Hg$_3$Zn$_5$Te$_8$ (mercury zinc telluride) [Cm], aluminum-for-zinc substitution (AlZn) (site 3 of 4), 1 in 10 | r²SCAN | computed widest band gap in the vicinity of the Fermi level 0.653 eV | computed energy of the lowest unoccupied state relative to the highest occupied state 0.000 eV
Ga$_7$NAs$_6$ [I-4m2] | HSE06 | computed widest band gap in the vicinity of the Fermi level 0.913 eV | computed energy of the lowest unoccupied state relative to the highest occupied state 0.913 eV
BaZnP$_2$O$_7$ [P-1], mercury-for-zinc substitution (HgZn), 1 in 4 | HSE06 | computed widest band gap in the vicinity of the Fermi level 5.180 eV | computed energy of the lowest unoccupied state relative to the highest occupied state 5.180 eV
monoclinic MgWO$_4$, molybdenum-for-magnesium substitution (MoMg), 1 in 4 | PBEsol (remark: doubtful: the moment doesn't fit the electron count, so bands are partly filled on this k-mesh) | computed widest band gap in the vicinity of the Fermi level 2.196 eV | computed energy of the lowest unoccupied state relative to the highest occupied state 0.000 eV; vs lab value: undoped MgWO4 (wolframite, monoclinic, P2/c): band gap 4.06 eV
K3LaBr6 [R-3] | r²SCAN | computed widest band gap in the vicinity of the Fermi level 4.637 eV | computed energy of the lowest unoccupied state relative to the highest occupied state 4.637 eV
chalcostibite CuSbS$_2$ [Pnma] | OFR2 | computed widest band gap in the vicinity of the Fermi level 0.766 eV | computed energy of the lowest unoccupied state relative to the highest occupied state 0.766 eV; vs lab value: band gap 1.5 eV
Pb$_2$SeTe [I4$_1$/amd] | HSE06 | computed widest band gap in the vicinity of the Fermi level 0.838 eV | computed energy of the lowest unoccupied state relative to the highest occupied state 0.838 eV; vs lab value: PbSe0.5Te0.5 (alloy, Fm-3m): band gap 0.3 eV (300 K, optical gap)
Li3SbS4 [I-42m] | GW (G0W0 from r²SCAN) | computed widest band gap in the vicinity of the Fermi level 4.129 eV | computed energy of the lowest unoccupied state relative to the highest occupied state 4.129 eV
ilmenite-type ZnSnO$_3$ [R-3], gold-for-zinc substitution (AuZn), 1 in 8 | r²SCAN | computed widest band gap in the vicinity of the Fermi level 0.786 eV | computed energy of the lowest unoccupied state relative to the highest occupied state 0.692 eV; vs lab value: undoped ZnSnO3 (R-3): optical gap 3.7 eV (at an unstated temperature, by optical absorption)
Rb$_2$NaLiTe$_2$ (rubidium sodium lithium telluride) [P-4m2] | PBEsol | computed widest band gap in the vicinity of the Fermi level 2.101 eV | computed energy of the lowest unoccupied state relative to the highest occupied state 2.101 eV
InGa$_6$N$_7$ (indium gallium nitride) [R3], neutral vacancy on the gallium sublattice (VGa) (site 2 of 2), 28-atom cell | HSE06 (remark: doubtful) | computed widest band gap in the vicinity of the Fermi level 1.045 eV
kyanite (Al2SiO5) [P-1], Ir substituting for Si (site 2 of 2), 1 in 4 | HSE06 | computed widest band gap in the vicinity of the Fermi level 2.473 eV | computed energy of the lowest unoccupied state relative to the highest occupied state 2.473 eV | net spin magnetic moment per cell 1 μB | largest local magnetic moment (spin contribution) 0.482 μB; vs lab value: undoped Al2SiO5 (kyanite, P-1): band gap 9.4 eV (300 K, normal-incidence specular reflectance)
Al$_4$N$_3$P [Pm], carbon-for-nitrogen substitution (CN) (site 2 of 3), 1 in 12 | LAK | computed widest band gap in the vicinity of the Fermi level 1.172 eV | computed energy of the lowest unoccupied state relative to the highest occupied state 0.000 eV
Al$_6$P$_4$AsSb [Pm], neutral vacancy on the phosphorus sublattice (VP) (site 2 of 4), 48-atom cell | RS-DDH | computed widest band gap in the vicinity of the Fermi level 0.694 eV | computed energy of the lowest unoccupied state relative to the highest occupied state 0.694 eV | net spin magnetic moment per cell 1 μB | largest local magnetic moment (spin contribution) 0.095 μB
galena (PbS) [Fm-3m], Cu substituting for Pb, 12.5% Cu | vdW-DF-cx | computed widest band gap in the vicinity of the Fermi level 0.309 eV | computed energy of the lowest unoccupied state relative to the highest occupied state 0.000 eV; vs lab value: undoped PbS (cubic, Fm-3m): band gap 0.41 eV (298 K)
TlGaO$_2$ (thallium gallium oxide) [Ima2], neutral vacancy on the thallium sublattice (VTl), 32-atom cell | HSE06 | computed widest band gap in the vicinity of the Fermi level 3.076 eV | computed energy of the lowest unoccupied state relative to the highest occupied state 0.000 eV
Cd$_7$S$_5$Se$_2$ [I-4m2], neutral vacancy on the sulfur sublattice (VS) (site 2 of 3), 28-atom cell | r²SCAN0+SOC | computed widest band gap in the vicinity of the Fermi level 2.304 eV | computed energy of the lowest unoccupied state relative to the highest occupied state 2.304 eV
pyroxene CaZnGe$_2$O$_6$ | DD-RSH-CAM | computed widest band gap in the vicinity of the Fermi level 6.456 eV | computed energy of the lowest unoccupied state relative to the highest occupied state 6.456 eV
M'-YTaO4 [P2/c], Au substituting for Ta, 1 in 4 | PBEsol (remark: doubtful) | computed widest band gap in the vicinity of the Fermi level 1.753 eV; vs lab value: YTaO4 (P2/c): optical gap 5.1 eV (at an unstated temperature, from absorption and luminescence, on a powder)
KH$_8$N$_3$ [C222$_1$] | LDA | computed widest band gap in the vicinity of the Fermi level 2.343 eV | computed energy of the lowest unoccupied state relative to the highest occupied state 2.343 eV
Sr$_2$Ta$_2$O$_7$ (strontium tantalum oxide) [C2/m], sulfur-for-oxygen substitution (SO) (3-fold site), 1 in 21 | HISS (remark: doubtful: the cell isn't fully relaxed) | computed widest band gap in the vicinity of the Fermi level 5.516 eV | computed energy of the lowest unoccupied state relative to the highest occupied state 5.516 eV; vs lab value: undoped Sr2Ta2O7 (Cmcm): band gap 4.55 eV (powder)
GaAl5N6 [P3m1], C substituting for N (site 5 of 6), 16.7% C | HSE06 (remark: doubtful) | computed widest band gap in the vicinity of the Fermi level 2.711 eV | net spin magnetic moment per cell 0.121 μB | largest local magnetic moment (spin contribution) 0.067 μB
TeSe$_3$O [P1], iodine-for-selenium substitution (ISe) (site 4 of 6), 1 in 18 | r²SCAN+rVV10 | computed widest band gap in the vicinity of the Fermi level 0.309 eV | computed energy of the lowest unoccupied state relative to the highest occupied state 0.309 eV
MgZn$_7$S$_7$Te [P1] | HSE06 | computed widest band gap in the vicinity of the Fermi level 2.127 eV | computed energy of the lowest unoccupied state relative to the highest occupied state 2.127 eV